Computed values

| formula | symmetry | system | functional | remark | result | observed |
|---|---|---|---|---|---|---|
| Ni₅O₄S | P6₃/mmc, No. 194 | compare: mixture | DFT (LDA) | - | V0 (LDA) 9.07 A^3/atom; LDA-calculated formation enthalpy ΔHf at 0 K -0.663 eV atom⁻¹; largest magnetic moment on any atom from DFT-LDA 1.12 μ_B | - |
| BaO₄Tl₂ | P2₁/m, No. 11 | - | r2SCANh | - | theoretical energy band gap 1.92 eV | - |
| Ir₄OsPtSb₆Ta₃Y₃ | Pmm2, No. 25 | (101) slab | DFT-r2SCAN | may be polar | E_surf 1.64 J/m^2 | - |
| BaRbSb | P6₃/mmc, No. 194 | - | DD-RSH-CAM with spin-orbit coupling | - | theoretical energy band gap 0.96 eV | - |
| Rh2Si | Fm-3m | (100) surface | DFT-r2SCAN | - | E_surf 2.17 J/m^2 | - |
| BaCaO₁₂Sn₂Te₂ | P312, No. 149 | - | DFT-HSE06 | - | theoretical direct band gap 4.68 eV | - |
| HgTe6 | C2 | temperature: 300, bands: hse06, carriers: holes, doping: 19 | perturbation theory (r2SCAN) | - | electronic relative permittivity εel provided to AMSET 25.4 | - |
| CoO₄PbSi | Cc, No. 9 | - | r2SCAN+U | - | mass per unit volume 5.88 g/cm^3; decomposition energy ΔEd (compound minus competing phases) 3 meV/atom | - |
| O₄Sn₂Ti | P4₂/mbc, No. 135 | - | DFT-HSE06 | - | heat of formation -2.06 eV atom⁻¹ | - |
| CsAu (cesium auride) | P6₃/mmc, No. 194 | - | r2SCAN+rVV10 | - | mass per unit volume 7.07 g/cm^3; decomposition energy ΔEd (compound minus competing phases) 6 meV/atom; cohesive energy (E_coh) 2.61 eV atom⁻¹; Fermi-level density of states 0.31 per eV per atom | CsAu (CsCl type, Pm-3m): density 7.065 g/cm³ |
| AlGaO₃ | Pnma, No. 62 | - | DD-RSH-CAM with spin-orbit coupling | - | theoretical energy band gap 7.02 eV | AlGaO3 (alloy, R-3c): band gap 6.45 eV (film, XPS energy-loss onset) |
| BaNi3P7 | Imm2 | - | DFT-r2SCAN | - | theoretical energy band gap 0.00 eV | - |